Q: What does the RPA on the bulk modulus (on r2SCAN's orbitals) give for Au2ZrAl (Pmmn)?
A: The bulk modulus in the random-phase approximation is 152 GPa.

Q: What does the RPA on the bulk modulus (on r2SCAN's orbitals) give for SrCu₆As₄ (I4/mmm)?
A: The bulk modulus in the random-phase approximation is 91.4 GPa.

Q: What does the RPA on the bulk modulus (on r2SCAN's orbitals) give for Ir₄ZnAl₃ (Pmmm)?
A: The bulk modulus in the random-phase approximation is 232.6 GPa.

Task: estimate the the RPA on the bulk modulus (on r2SCAN's orbitals) result for Y₂CuS (Cmcm).
Answer: bulk modulus in the random-phase approximation 92.9 GPa

Q: What does the RPA on the bulk modulus (on r2SCAN's orbitals) give for scheelite-type YVO4 (I41/a)?
A: The bulk modulus in the random-phase approximation is 157 GPa.
Measurements on it find a bulk modulus of 138 GPa (powder, high-pressure XRD).

Q: What does the RPA on the bulk modulus (on r2SCAN's orbitals) give for chalcopyrite AgGaSe₂?
A: The bulk modulus in the random-phase approximation is 59.7 GPa.
In the lab, it shows a bulk modulus of 59.8 GPa (chalcopyrite).

Task: estimate the the RPA on the bulk modulus (on r2SCAN's orbitals) result for InGa2AlO6 (C2/c).
Answer: bulk modulus in the random-phase approximation 185.5 GPa

Task: estimate the the RPA on the bulk modulus (on r2SCAN's orbitals) result for Zr3TaC4 (Pm-3m).
Answer: bulk modulus in the random-phase approximation 256 GPa

Task: estimate the the RPA on the bulk modulus (on r2SCAN's orbitals) result for Li₃Pd₄Bi (Pmma).
Answer: bulk modulus in the random-phase approximation 88.6 GPa

Task: estimate the the RPA on the bulk modulus (on r2SCAN's orbitals) result for Ta₂TeSe₂ (P2₁/m).
Answer: bulk modulus in the random-phase approximation 87.2 GPa

Q: What does the RPA on the bulk modulus (on r2SCAN's orbitals) give for MoRu₂ (Cmcm)?
A: The bulk modulus in the random-phase approximation is 290 GPa.

Q: What does the RPA on the bulk modulus (on r2SCAN's orbitals) give for Ti₉C₂N₄ (P-3c1)?
A: The bulk modulus in the random-phase approximation is 224 GPa.

Q: What does the RPA on the bulk modulus (on r2SCAN's orbitals) give for Rb₂KZn₂F₇ (I4/mmm)?
A: The bulk modulus in the random-phase approximation is 58.9 GPa.

Q: What does the RPA on the bulk modulus (on PBEsol's orbitals) give for NaCd₂InTe₄ (I-42m)?
A: The bulk modulus in the random-phase approximation is 34 GPa.

Q: What does the RPA on the bulk modulus (on r2SCAN's orbitals) give for La₄Ag₂O (I4/mmm)?
A: The bulk modulus in the random-phase approximation is 66.9 GPa.

Q: What does the RPA on the bulk modulus (on r2SCAN's orbitals) give for YV₆Sn₆ (P6/mmm)?
A: The bulk modulus in the random-phase approximation is 125 GPa.

Task: estimate the the RPA on the bulk modulus (on r2SCAN's orbitals) result for CaAu (Cmcm).
Answer: bulk modulus in the random-phase approximation 53 GPa

Q: What does the RPA on the bulk modulus (on r2SCAN's orbitals) give for RbMg₄Sn₃ (P4/mmm)?
A: The bulk modulus in the random-phase approximation is 39.1 GPa.

Task: estimate the the RPA on the bulk modulus (on r2SCAN's orbitals) result for Ti₂SnO₆ (P-31m).
Answer: bulk modulus in the random-phase approximation 226 GPa

Task: estimate the the RPA on the bulk modulus (on r2SCAN's orbitals) result for Sc₃GeS₂ (Immm).
Answer: bulk modulus in the random-phase approximation 96.3 GPa

Task: estimate the the RPA on the bulk modulus (on r2SCAN's orbitals) result for ScZr5N6 (C2/m).
Answer: bulk modulus in the random-phase approximation 259 GPa

Task: estimate the the RPA on the bulk modulus (on r2SCAN's orbitals) result for Ga3Te (R-3m).
Answer: bulk modulus in the random-phase approximation 46.7 GPa

Task: estimate the the RPA on the bulk modulus (on r2SCAN's orbitals) result for Ti₃CS (P6₃mc).
Answer: bulk modulus in the random-phase approximation 152 GPa

Task: estimate the the RPA on the bulk modulus (on r2SCAN's orbitals) result for Cd₂GeSiAs₄ (I-4).
Answer: bulk modulus in the random-phase approximation 66.3 GPa

Task: estimate the the RPA on the bulk modulus (on r2SCAN's orbitals) result for Ba2SrWO6 (C2/m).
Answer: bulk modulus in the random-phase approximation 116 GPa

Q: What does the RPA on the bulk modulus (on r2SCAN's orbitals) give for AlZr₄N₃ (Pm-3m)?
A: The bulk modulus in the random-phase approximation is 177 GPa.

Task: estimate the the RPA on the bulk modulus (on r2SCAN's orbitals) result for CdZn₂O₃ (Imm2).
Answer: bulk modulus in the random-phase approximation 133 GPa

Q: What does the RPA on the bulk modulus (on r2SCAN's orbitals) give for Sc₆Se₅ (C2/m)?
A: The bulk modulus in the random-phase approximation is 78.4 GPa.

Task: estimate the the RPA on the bulk modulus (on r2SCAN's orbitals) result for Tc₂Si (Pnma).
Answer: bulk modulus in the random-phase approximation 270.7 GPa

Task: estimate the the RPA on the bulk modulus (on r2SCAN's orbitals) result for orthorhombic LaYO₃ (Pnma).
Answer: bulk modulus in the random-phase approximation 147.3 GPa

Task: estimate the the RPA on the bulk modulus (on r2SCAN's orbitals) result for beta-WB (Cmcm).
Answer: bulk modulus in the random-phase approximation 356 GPa
In experiments on WB (I41/amd), the bulk modulus is 381 GPa (powder, radial X-ray diffraction in a diamond anvil cell to 36 GPa).

Task: estimate the the RPA on the bulk modulus (on r2SCAN's orbitals) result for CdZnSi₂As₄ (I-4).
Answer: bulk modulus in the random-phase approximation 74.1 GPa